First-principles data

Within r2SCAN, monoclinic KCdClBr2 (space group P2_1/m) (lattice parameters set to RbCdClBr2 values) (remark: without LO-TO splitting) is found to have a highest optical phonon frequency at Γ of 238 cm^-1.
Within PBEsol, Cs2Mg2Si2O7 (space group P-31m) is found to have an ε(0) of 10.8.
TeO2 (space group Fdd2) (+2% biaxial strain in the (001) plane) was studied in PBEsol, where its strain energy per atom equals 4.155 meV atom⁻¹ and its half-trace of the in-plane stress tensor (compression negative) equals 2.099 GPa.
triclinic Lu3InO4F4 (space group P1) was studied in PBEsol, where its average volume per atom equals 13.1 Å³ per atom.
cubic ordered MgS0.25Se0.75 (space group Pm-3m) (pressurized to 12 GPa) was studied in PBEsol, where its lowest zone-center optical phonon frequency (negative if imaginary) equals 75.05 cm^-1, its orientation-averaged phonon thermal conductivity at 300 K equals 24.67 W m-1 K-1 and its mean phonon thermal conductivity κph at 300 K, excluding phonon-isotope scattering equals 26.09 W m-1 K-1.
rhombohedral CdIn2SnO6 (space group R3) was studied in r2SCAN+D3(BJ), where its average volume per atom equals 12.7 Å³ per atom.
Within r2SCAN+D3(BJ)-ATM, tetragonal KBO2 (space group I-42d) is found to have an average volume per atom of 9.9 Å³ per atom. As measured, KBO2 (R-3c) has a volume of 14.37 Å³/atom (diffraction).
Within r2SCAN, tetragonal CsZn4BiAs2 (space group P4/mmm) (-2% axial strain in the [001] direction) is found to have an average volume per atom of 25.1 Å³ per atom.
Within r2SCAN, rhombohedral ordered AlAs0.4P0.6 (space group R3m) (+1.5% biaxial strain parallel to (0001)) is found to have a lattice constant a of 3.989 Å, a c lattice constant of 47.78 Å, a density ρ of 2.858 g/cm3, an average nearest-neighbor distance of 2.402 Å, a min. Al–1NN distance of 2.374 Å and a d_max from Al to its first coordination shell of 2.457 Å.
cubic CrS2 (space group Pa-3) was studied in r2SCAN+rVV10, where its total magnetic moment per atom equals 0.68 μB per atom.
Within MACE-MPA-0 (machine-learned potential), YTa2Ge2 (space group I4/mmm) (remark: without LO-TO splitting) is found to have a highest optical phonon frequency at Γ of 221 cm^-1.
Within r2SCAN, trigonal CsAgSnCl6 (space group P312) (strained +6.75% in shear between [11-20] and [1-100]) is found to have an average nearest-neighbor distance of 2.593 Å, a min. Ag–1NN distance of 2.706 Å and a d_max from Ag to its first coordination shell of 2.811 Å.
Within r2SCAN, trigonal CdHgZn2Se4 (space group P3m1) (pressurized to 4 GPa) is found to have an average volume per atom of 24.3 Å³ per atom.
YScCS (space group P-3m1) was studied in PBEsol (remark: without LO-TO splitting), where its highest optical phonon frequency at Γ equals 566 cm^-1.
Within r2SCAN, rhombohedral AgAl4Si (space group R-3m) is found to have a resistivity ρ at 300 K of 17.7 μΩ-cm.
tetragonal LuScCu2O2Se2 (space group P4mm) was studied in r2SCAN, where its theoretical VBM–CBM gap equals 1.49 eV.
Within optB86b-vdW, thortveitite-type Sc2Ge2O7 (remark: doubtful: it includes the strain energy of another functional's geometry) is found to have a formation enthalpy of -2.73 eV atom⁻¹.
Within LDA, Al3InO4Cl4 (space group Fmm2) is found to have an average volume per atom of 15.4 Å³ per atom.
rhombohedral PdPbBr6 (space group R-3m) was studied in r2SCAN, where its theoretical direct band gap equals 0.591 eV.
tetragonal ScZr3Ga2 (space group P-4m2) was studied in HSE06, where its theoretical VBM–CBM gap equals 0.00 eV.
Within vdW-DF2, orthorhombic RuCoAl2 (space group Cmmm) is found to have an average DOS within approximately ±0.2 eV of the Fermi level of 0.585 states/eV per atom.
Within HSE06, rhombohedral MgBeZn2Se4 (space group R3m) is found to have a formation enthalpy of -0.97 eV atom⁻¹.
cubic Cu3AgBr4 (space group P-43m) was studied in GFN1-xTB (tight binding), where its compression modulus equals 48 GPa.
Ba2InTaO6 (space group Fm-3m) was studied in HSE06, where its lowest zone-center optical phonon frequency (negative if imaginary) equals 56.98 cm^-1.
tetragonal RhZn2Ga (space group P4/mmm) was studied in AM05, where its average volume per atom equals 13.5 Å³ per atom.
Within HSE06, orthorhombic BiAsO4 (space group Pbcn) is found to have a formation enthalpy of -1.29 eV atom⁻¹. Experiment gives BiAsO4 (phase not stated) a formation enthalpy of -795.21 kJ/mol (298.15 K).
monoclinic Co2NiSi3P6 (space group C2) (pressurized to 4 GPa) was studied in r2SCAN (remark: without LO-TO splitting), where its highest optical phonon frequency at Γ equals 547 cm^-1.
monoclinic Te3SeO8 (space group Pm) was studied in HSE06+D3(BJ), where its theoretical VBM–CBM gap equals 4.70 eV.
tetragonal LaIr2In2 (space group I4/mmm) was studied in vdW-DF3-opt2, where its average DOS within approximately ±0.2 eV of the Fermi level equals 0.541 states/eV per atom.
Sr2Mn3As2O2 (space group I-4m2) (on the lattice of Ba2Mn3As2O2) was studied in vdW-DF, where its average DOS within approximately ±0.2 eV of the Fermi level equals 0.379 states/eV per atom, its spin polarization ratio near the Fermi energy equals -39.73 % and its highest spin moment of any atom equals 4.169 μB. Experiment gives unstrained Sr2Mn3As2O2 (I4/mmm) an ordered moment of 3.4 μB (for Mn in the Mn₂As₂ layers, at 4 K, by neutron diffraction).
Within HSEsol, tetragonal HfCo2Al (space group I4/mmm) is found to have an average volume per atom of 13.3 Å³ per atom.
SrCdO2 (space group R-3m) was studied in PET-OMAD-S (machine-learned potential) (remark: without LO-TO splitting), where its highest optical phonon frequency at Γ equals 427 cm^-1.